Task: estimate the G0W0 with the Wannier-Mott model (from r2SCAN) result for ScInTe3 in Cmc21 (remark: estimated for the indirect exciton, with the direct one at 1.54 eV, and with the binding by the Wannier-Mott model).
Answer: calculated optical gap by G0W0 and the Bethe-Salpeter equation 1.45 eV

Task: estimate the G0W0 with the Bethe-Salpeter equation (from r2SCAN) result for LaBN2 in P-1 (remark: estimated for the indirect exciton, with the direct one at 3.58 eV).
Answer: calculated optical gap by G0W0 and the Bethe-Salpeter equation 3.36 eV

Q: What does G0W0 with the Bethe-Salpeter equation (from r2SCAN) give for NaTaN2 in R-3m (remark: estimated for the indirect exciton, with the direct one at 2.75 eV)?
A: The calculated optical gap by G0W0 and the Bethe-Salpeter equation is 2.11 eV.

Task: estimate the G0W0 with the Bethe-Salpeter equation (from r2SCAN) result for delafossite silver aluminium oxide in R-3m (remark: estimated for the indirect exciton, with the direct one at 3.65 eV).
Answer: calculated optical gap by G0W0 and the Bethe-Salpeter equation 2.44 eV
Measurements on it find a band gap of 3.2 eV (3-layer polytype, powder, diffuse reflectance).

Q: What does G0W0 with the Bethe-Salpeter equation (from r2SCAN) give for ordered In1.5Ga0.5O3 in R-3 (remark: estimated for the indirect exciton, with the direct one at 3.23 eV)?
A: The calculated optical gap by G0W0 and the Bethe-Salpeter equation is 3.12 eV.

Task: estimate the G0W0 with the Wannier-Mott model (from r2SCAN) result for CdAlSbSe in R3m (remark: with the binding by the Wannier-Mott model).
Answer: calculated optical gap by G0W0 and the Bethe-Salpeter equation 1.47 eV and energy of the lowest direct exciton by G0W0 and the Bethe-Salpeter equation 1.47 eV

Q: What does G0W0 with the Wannier-Mott model (from r2SCAN) give for SrMg2As2 in P-3m1 (remark: estimated for the indirect exciton, with the direct one at 2.69 eV, and with the binding by the Wannier-Mott model)?
A: The calculated optical gap by G0W0 and the Bethe-Salpeter equation is 2.41 eV.

Task: estimate the G0W0 with the Bethe-Salpeter equation (from r2SCAN) result for Sr2HoNbO6 in I4/m (remark: 4f levels left out).
Answer: calculated optical gap by G0W0 and the Bethe-Salpeter equation 4.48 eV, energy of the lowest direct exciton by G0W0 and the Bethe-Salpeter equation 4.48 eV and calculated binding energy of the exciton that the optical gap counts 0.89 eV